PET-OMat-S (machine-learned potential) gives spinel cadmium gallate (remark: without LO-TO splitting) a highest optical phonon frequency at Γ of 670 cm^-1. PET-OMAD-S (machine-learned potential) gives GaAl3Sb4 (Pm) (remark: without LO-TO splitting) a highest optical phonon frequency at Γ of 313 cm^-1. r2SCAN gives Ba2Nb2O7 (C2/m) (+3% uniaxial deformation along [010], cell otherwise fixed) (remark: without LO-TO splitting) a highest optical phonon frequency at Γ of 885 cm^-1. SevenNet-0 (machine-learned potential) predicts that chalcopyrite zinc germanium arsenide (-3% uniaxial strain parallel to [100]) (remark: without LO-TO splitting) has a highest optical phonon frequency at Γ of 227 cm^-1. Measurements on unstrained ZnGeAs2 (I-42d) find a highest zone-centre phonon of 276 cm⁻¹ (room-temperature micro-Raman). HISS predicts that BaZnGe (P63/mmc) (remark: without LO-TO splitting) has a highest optical phonon frequency at Γ of 197 cm^-1. HSE06 predicts that chalcopyrite BeSiN2 (I-42d) (remark: without LO-TO splitting) has a highest optical phonon frequency at Γ of 912 cm^-1. SevenNet-l3i5 (machine-learned potential) gives CrNi2 (P63/mmc) (in the CrRh2 lattice) (remark: without LO-TO splitting) a highest optical phonon frequency at Γ of 330 cm^-1. MACE-MPA-0 (machine-learned potential) gives WMo4C5 (P-6m2) (remark: without LO-TO splitting) a highest optical phonon frequency at Γ of 627 cm^-1. LDA gives TlScF6 (R-3) (at p = 10 GPa) (remark: without LO-TO splitting) a highest optical phonon frequency at Γ of 599 cm^-1. PET-OMat-S (machine-learned potential) predicts that HfAuCu (P4/nmm) (remark: without LO-TO splitting) has a highest optical phonon frequency at Γ of 192 cm^-1. r2SCAN predicts that La3Ga2 (I4/mmm) (remark: without LO-TO splitting) has a highest optical phonon frequency at Γ of 126 cm^-1. PBEsol predicts that dihafnium silicide (I4/mcm) (-1% uniaxial strain parallel to [110]) (remark: without LO-TO splitting) has a highest optical phonon frequency at Γ of 353 cm^-1. r2SCAN+D3(BJ)-ATM predicts that RbCdInBr6 (P312) (remark: without LO-TO splitting) has a highest optical phonon frequency at Γ of 188 cm^-1. r2SCAN predicts that La2Ag2O5 (C2/m) (-1.5% biaxial strain parallel to (100)) (remark: without LO-TO splitting) has a highest optical phonon frequency at Γ of 565 cm^-1. SevenNet-l3i5 (machine-learned potential) predicts that ZrOsSn (P-62m) (remark: without LO-TO splitting) has a highest optical phonon frequency at Γ of 248 cm^-1. LDA gives BaSr2Sb2 (P-3m1) (remark: without LO-TO splitting) a highest optical phonon frequency at Γ of 131 cm^-1. PBEsol predicts that GaSc4InN6 (P3m1) (remark: without LO-TO splitting) has a highest optical phonon frequency at Γ of 651 cm^-1. PET-OMat-S (machine-learned potential) gives Au2ZnSnSTe3 (Cm) (remark: without LO-TO splitting) a highest optical phonon frequency at Γ of 245 cm^-1. HSE06 predicts that platinum (P63/mmc) (remark: without LO-TO splitting) has a highest optical phonon frequency at Γ of 185 cm^-1. PBEsol predicts that ScCoIr2B2 (Cccm) (-1% biaxial strain parallel to (010)) (remark: without LO-TO splitting) has a highest optical phonon frequency at Γ of 848 cm^-1. PBEsol gives BaSrAuAs (F-43m) (remark: without LO-TO splitting) a highest optical phonon frequency at Γ of 114 cm^-1. PET-OMat-S (machine-learned potential) predicts that Heusler MnFe2Si (remark: without LO-TO splitting) has a highest optical phonon frequency at Γ of 339 cm^-1. PET-OMat-S (machine-learned potential) gives ScGaAlN3 (I4mm) (remark: without LO-TO splitting) a highest optical phonon frequency at Γ of 699 cm^-1. PBEsol predicts that La6Sb2Se3S (C2) (remark: without LO-TO splitting) has a highest optical phonon frequency at Γ of 227 cm^-1.